Simulation summary

## RhAl₅Sc₂ (space group I4/mmm, no. 139)
PBEsol results
DOS near E_F (about ±0.4 eV): 0.436 states/eV per atom
polycrystalline shear modulus in the Voigt-Reuss-Hill approximation: 73.56 GPa
polycrystalline Young's modulus (Hill): 180.4 GPa
Γ-point frequency of the computational cell's topmost phonon branch: 378.3 cm⁻¹
enthalpy of mixing ΔH_mix from the Pm-3m end members ScRh₃ and ScAl₃: -81.57 meV per atom
ν (Hill average): 0.226

## ZnAl₃Rh₄ (space group Im-3m, no. 229)
WC results
DOS near E_F (about ±0.4 eV): 0.190 states/eV per atom

## ordered TiPtGe₀.₅Si₀.₅ (space group P-4m2, no. 115)
WC results
directionally averaged hole effective mass (harmonic mean): 0.698 m0

## Ti2AlN (space group P63/mmc), +2.4% biaxial strain in the (0001) plane, other dimensions held
revPBE results
computed VBM–CBM gap: 0.00 eV
experiment: unstrained Ti2AlN (MAX phase, P63/mmc): band gap 0 eV (a metal, no gap)

## NaCl-type barium monosulfide
PBEsol results
remark: without LO-TO splitting
maximum zone-center phonon frequency (no LO-TO splitting): 145 cm⁻¹
experiment: highest zone-centre phonon 150 cm⁻¹ (infrared reflection TO mode)

## NbW₃ (space group Pm-3m, no. 221)
LDA results
ΔH_f: 0.50 eV atom⁻¹

## columbium carbide (space group P-6m2, no. 187)
PBE results
volume per atom: 11.6 Å³ per atom
experiment: NbC (Fm-3m): volume 11.16 Å³/atom (diffraction)

## AlIn₂PAs₂ (space group I-4m2, no. 119)
SevenNet-0 (machine-learned potential) results
ΔH_f: -0.32 eV atom⁻¹

## ordered Ta₀.₅Nb₀.₅N (space group P-6m2, no. 187)
r2SCAN results
polycrystalline shear modulus in the Voigt-Reuss-Hill approximation: 244.2 GPa
polycrystalline Young's modulus (Hill): 592.6 GPa
c11: 642.1 GPa
c12: 208.7 GPa
c13: 143.2 GPa
c33: 837.0 GPa

## MgLaBN (space group P4/nmm, no. 129)
PBEsol results
DOS near E_F (about ±0.2 eV): 0.342 states/eV per atom
polycrystalline shear modulus in the Voigt-Reuss-Hill approximation: 56.65 GPa
polycrystalline Young's modulus (Hill): 142.7 GPa
c11: 141.9 GPa
c12: 97.32 GPa
c13: 39.75 GPa

## antifluorite disodium telluride
LDA results
volume per atom: 30.4 Å³ per atom
experiment: volume 32.60 Å³/atom (diffraction)

## defect chalcopyrite Al₂HgSe₄
PBEsol results
computed smallest direct gap: 1.456 eV